DFT results

AuAg2Zn [P4/mmm] | HSE06 (remark: without LO-TO splitting) | ω_max(Γ) 166 cm⁻¹
Ra2YMoO6 [Fm-3m], -1.5% biaxial strain in the (001) plane | PBEsol (remark: without LO-TO splitting) | ω_max(Γ) 781 cm⁻¹
WZ InP, -2.4% strain along [11-20], no Poisson relaxation | GFN1-xTB (tight binding) (remark: without LO-TO splitting) | ω_max(Γ) 350 cm⁻¹; vs measured: unstrained InP (zinc blende, F-43m): highest zone-centre phonon 302 cm⁻¹ (confocal micro-Raman)
Al4N3P [P-43m], under 8 GPa | PBEsol (remark: without LO-TO splitting) | ω_max(Γ) 606 cm⁻¹
Ti2NbN3 [I4/mmm] | r2SCAN (remark: without LO-TO splitting) | ω_max(Γ) 606 cm⁻¹
RuIr4 [R-3m] | PBEsol (remark: without LO-TO splitting) | ω_max(Γ) 226 cm⁻¹
BaPdP [P-6m2] | PBEsol (remark: without LO-TO splitting) | ω_max(Γ) 293 cm⁻¹
SiGe [Imm2], -0.8% biaxial strain parallel to (001) | r2SCAN (remark: without LO-TO splitting) | ω_max(Γ) 476 cm⁻¹; vs measured: Si0.5Ge0.5 (diamond-type random alloy, Fd-3m): highest zone-centre phonon 490 cm⁻¹ (film, 300 K, Raman scattering)
zincblende BAs, +1.6% strain along [110], no Poisson relaxation | r2SCAN (remark: without LO-TO splitting) | ω_max(Γ) 696 cm⁻¹; vs measured: unstrained BAs (zinc blende, F-43m): highest zone-centre phonon 697.7 cm⁻¹ (single crystal, Raman spectroscopy)
TiTa3Si2 [Fmm2], +1.5% biaxial strain parallel to (001) | PBEsol (remark: without LO-TO splitting) | ω_max(Γ) 419 cm⁻¹
Au4PdSn3 [Pmm2] | HSE06 (remark: without LO-TO splitting) | ω_max(Γ) 165 cm⁻¹
Ti2Co3NiAl6 [I4mm] | PET-OMAD-S (machine-learned potential) (remark: without LO-TO splitting) | ω_max(Γ) 380 cm⁻¹
Au3Sn4 [C2/m] | HSE06 (remark: without LO-TO splitting) | ω_max(Γ) 144 cm⁻¹
Sr4CdS5 [I4/mmm] | PBEsol (remark: without LO-TO splitting) | ω_max(Γ) 321 cm⁻¹
CaYGaSi [Amm2] | PBEsol (remark: without LO-TO splitting) | ω_max(Γ) 295 cm⁻¹
RbAg2CuS2 [I4/mmm] | PBEsol (remark: without LO-TO splitting) | ω_max(Γ) 433 cm⁻¹
Rb2CdCl2Br2 [I4/mmm] | PET-OMat-S+D3(BJ) (machine-learned potential) (remark: without LO-TO splitting) | ω_max(Γ) 240 cm⁻¹
W4Ni3 [P6/mmm] | PET-OMat-S (machine-learned potential) (remark: without LO-TO splitting) | ω_max(Γ) 380 cm⁻¹
Ca2SnTe3 [P-3m1] | optB88-vdW (remark: without LO-TO splitting) | ω_max(Γ) 217 cm⁻¹
Hf3Rh [Fm-3m] | BEEF-vdW (remark: without LO-TO splitting) | ω_max(Γ) 125 cm⁻¹
Sn2SSe3 [C2] | PET-OMat-S (machine-learned potential) (remark: without LO-TO splitting) | ω_max(Γ) 312 cm⁻¹
Cs2KMoI6 [Fm-3m] | HSE06 (remark: without LO-TO splitting) | ω_max(Γ) 188 cm⁻¹
BeZn4SeTe4 [R3m] | r2SCAN (remark: without LO-TO splitting) | ω_max(Γ) 468 cm⁻¹
CsRbCa2Bi2 [P4mm] | PBEsol (remark: without LO-TO splitting) | ω_max(Γ) 184 cm⁻¹
GaNbO4 [C2/m] | PET-MAD-S 1.6 (machine-learned potential) (remark: without LO-TO splitting) | ω_max(Γ) 894 cm⁻¹
K3TaS4 [P-43m] | r2SCAN (remark: without LO-TO splitting) | ω_max(Γ) 433 cm⁻¹
Ba2Sn3O8 [C2/m], +0.75% biaxial strain parallel to (001) | SevenNet-l3i5 (machine-learned potential) (remark: without LO-TO splitting) | ω_max(Γ) 580 cm⁻¹
BiSbSSe2 [P3m1], keeping the InSbSSe2 lattice | LDA (remark: without LO-TO splitting) | ω_max(Γ) 241 cm⁻¹
LaAl [Pm-3m] | vdW-DF-C09 (remark: without LO-TO splitting) | ω_max(Γ) 196 cm⁻¹
SiSSe [Cmmm], at 8 GPa | r2SCAN+D3(BJ) (remark: without LO-TO splitting) | ω_max(Γ) 622 cm⁻¹
Zn6S3Se2Te [P3m1], +0.75% biaxial strain parallel to (0001) | r2SCAN (remark: without LO-TO splitting) | ω_max(Γ) 329 cm⁻¹
Cd5STe4 [I-4] | LDA (remark: without LO-TO splitting) | ω_max(Γ) 267 cm⁻¹